DFT results

Crystal; Space group; System; Theory; Remark; Result; measured
K2YBiS4; P2/m; -; HISS+SOC; -; "calculated lowest direct bandgap 2.611 eV; G_VRH 28.41 GPa; Hill Young's modulus EH 70.57 GPa; Poisson's ratio from the Hill-averaged bulk and shear moduli 0.242; isotropic aggregate VP 4.586 km s⁻¹; shear sound speed (polycrystalline) 2.676 km s⁻¹"; -
LaGe2TaO8; I-4; -; DFT (r2SCAN); -; "density 7.258 g cm⁻³; mean distance to the closest neighbouring atom 1.845 Å; lattice parameter along the a axis 4.930 Å; c-axis lattice parameter 11.16 Å; mean distance d_avg of the 8 nearest atoms from the La site 2.440 Å"; -
Th3P4; R-3m; -; optB86b-vdW; doubtful: it relaxed to a cell whose proportions differ from the given one's by over 8%; ΔEf -1.21 eV/atom; Th3P4 (I-43d): formation enthalpy = -1140.2 kJ/mol (298 K)
MgPb4Se2Te3; R3m; -; DFT (PBEsol); without LO-TO splitting; ω_max(Γ) 257 cm^-1; -
HfPtCuZn; F-43m; on the lattice of TaPtCuZn; hybrid DFT (HSE06); -; "electronic density of states near the Fermi level (within about 0.2 eV) 0.446 states/eV per atom; mean Fermi speed 5.728 10⁵ m/s"; -
LiTlI2; Cmcm; -; DFT-LDA; -; ΔEf -1.13 eV/atom; -
CaScCu2Ge2; P-3m1; -; r2SCAN+SOC; -; electronic density of states near the Fermi level (within about 0.2 eV) 0.401 states/eV per atom; -
RbK2ReO4; I-4; -; DFT (PBEsol); -; "C13 22.96 GPa; C33 27.82 GPa; C44 13.24 GPa; Poisson's ratio from the Hill-averaged bulk and shear moduli 0.303; isotropic aggregate VP 3.384 km s⁻¹; shear sound speed (polycrystalline) 1.798 km s⁻¹"; -
Mg3RhGa2; Immm; uniaxial strain ε = -2% along [100]; r2SCAN+SOC; -; V/N 17.8 Å³ per atom; -
AsSeCl; C2/m; pressure: 2 GPa; r2SCAN+D3(BJ); -; V/N 22.9 Å³ per atom; -
ZrPt2Ag; I4/mmm; -; LAK; -; V/N 17.7 Å³ per atom; -
Sr3BSbO3; P6_3/mmc; -; DFT (r2SCAN); -; V/N 21.1 Å³ per atom; -
Ga2AlN2Sb; Cm; -; PET-OMAD-S (machine-learned potential); -; "G_VRH 46.67 GPa; Hill Young's modulus EH 119.8 GPa; Poisson's ratio from the Hill-averaged bulk and shear moduli 0.283; isotropic aggregate VP 5.187 km s⁻¹; shear sound speed (polycrystalline) 2.854 km s⁻¹; θD^el 381.7 K"; -
Sr2Ag3In; Cm; cell parameters taken from Ba2Ag3In; hybrid DFT (HSE06); -; electronic density of states near the Fermi level (within about 0.2 eV) 0.475 states/eV per atom; -
LaY3Se4; Pm-3m; -; DFT (PBEsol); -; calculated VBM–CBM gap 0.00 eV; -
L12 Pt3Ga; Pm-3m; -; WC; -; ΔEf -0.44 eV/atom; formation enthalpy = -165 kJ/mol (powder, direct synthesis calorimetry at 1373 K)
NaSbS2; C2/c; cell parameters taken from NaAsS2; hybrid DFT (HSE06); -; calculated VBM–CBM gap 0.63 eV; unstrained NaSbS2 (monoclinic, C2/c): band gap = 1.73 eV (powder, 300 K, UV-Vis diffuse reflectance)
BN; F-43m; [110]–[001] shear strain: +1.5%; GFN1-xTB (tight binding); -; lowest zone-centre optic mode frequency (negative when imaginary) 990.1 cm^-1; -
Ti3Cu; Pm-3n; -; EAM (force field); -; "G_VRH 26.42 GPa; Hill Young's modulus EH 72.59 GPa; C11 210.4 GPa; C12 38.64 GPa; C44 8.54 GPa; Poisson's ratio from the Hill-averaged bulk and shear moduli 0.374"; -
Na2HfBr2I4; C2/m; -; hybrid DFT (HSE06); -; lowest zone-centre optic mode frequency (negative when imaginary) 21.36 cm^-1; -
Na3TeF; Pm-3m; -; DFT (r2SCAN); without LO-TO splitting; ω_max(Γ) 244 cm^-1; -
LaAgCdSb2; P3m1; -; LAK; doubtful: it includes the strain energy of another functional's geometry; ΔEf -0.61 eV/atom; -
Rb6OTe2; Fm-3m; -; DFT (r2SCAN); -; static relative permittivity 8.7; -
Pb3Sn2SeTe4; I4mm; -; PET-OMAD-S (machine-learned potential); without LO-TO splitting; ω_max(Γ) 114 cm^-1; -
CdZn3Te4; Pmm2; -; hybrid DFT (HSE06); -; calculated lowest direct bandgap 1.980 eV; -
CsPdO6Br; P312; -; hybrid DFT (HSE06); -; calculated VBM–CBM gap 3.17 eV; -
BeSiSb2; I-42d; -; MS-B86bl; -; ΔEf 0.08 eV/atom; -
Sc6AlN7; Immm; ε_biax = +0.8% in the (001) plane; r2SCAN+rVV10; -; V/N 11.1 Å³ per atom; -
ZnLi3; Pm-3m; on the lattice of ZnAg3; DFT (r2SCAN); -; "mean distance to the closest neighbouring atom 2.857 Å; mean distance d_avg of the 12 nearest atoms from the Li site 2.857 Å"; -
Cs2PoCl6; Fm-3m; -; DFT (PBEsol); -; ΔEf -1.46 eV/atom; -
ScZr2N3; P-3m1; -; DFT (r2SCAN); -; "C33 449.2 GPa; C44 178.2 GPa; Poisson's ratio from the Hill-averaged bulk and shear moduli 0.221; isotropic aggregate VP 8.623 km s⁻¹; shear sound speed (polycrystalline) 5.162 km s⁻¹; θD^el 746.4 K"; -
V2Mn3; I4/mmm; -; PET-OMat-S (machine-learned potential); -; "C44 90.70 GPa; Poisson's ratio from the Hill-averaged bulk and shear moduli 0.271; isotropic aggregate VP 6.625 km s⁻¹; shear sound speed (polycrystalline) 3.714 km s⁻¹; θD^el 542.0 K"; -